Computed values

Pb2Pd3Al (R-3m) by PET-MAD-S 1.6 (machine-learned potential) => polycrystalline shear modulus in the Voigt-Reuss-Hill approximation 22.29 GPa, Hill-averaged Young's modulus 62.46 GPa, C11 140.6 GPa, C12 78.86 GPa, C13 82.63 GPa, C33 184.2 GPa
CdCu3S4 (P4mm) by rev-vdW-DF2 => cell volume per atom 19.1 Å³ per atom
tetragonal ordered Zr₀.₅Ti₀.₅S₂ (I-4m2) by LDA (remark: doubtful) => density of states N(E) averaged over approximately EF ± 0.2 eV 0.141 states/eV per atom
orthorhombic FeLi₃N₂ (Ibam), uniaxial [010] strain of +1% by PBEsol => longest N–neighbour distance in the first coordination sphere 2.149 Å, mean lateral strain ε_lat -0.070 %
CdZnTe2 (P-4m2) by LDA => calculated electronic band gap 0.48 eV
monoclinic ordered In₀.₆Ga₀.₄As (Cm), (100) plane strained biaxially by -3% by PBE => ΔE vs. the undeformed cell 17.84 meV per atom, mean in-plane normal stress in the tension-positive convention -3.466 GPa
L12 FePd₃ (Pm-3m) by PBEsol => bulk modulus 200 GPa; vs observed: bulk modulus 188 GPa (atomically ordered cubic (Cu3Au type), single crystal, high-pressure single-crystal neutron diffraction)
cubic HfSiV₂ (Fm-3m), uniaxial [001] strain of +1% by PBEsol (remark: doubtful) => cell volume per atom 14.4 Å³ per atom
tetragonal AlBi₂O₆Sc (P4/mmm) by PBE => ρ 7.941 g/cm³, avg. NN distance rNN 2.082 Å, unit-cell parameter a 3.968 Å, c lattice constant 7.783 Å, mean distance d_avg of the 6 nearest atoms from the Sc site 2.015 Å
tetragonal Al₂O₆PbZr (I-42m) by PBE => calculated minimum direct band gap 2.829 eV
monoclinic FeO₆VZr (C2/m) by PBE+U => E_form -2.55 eV atom⁻¹
TaCu (P-6m2) by PET-OMat-S (machine-learned potential) => bulk modulus 161 GPa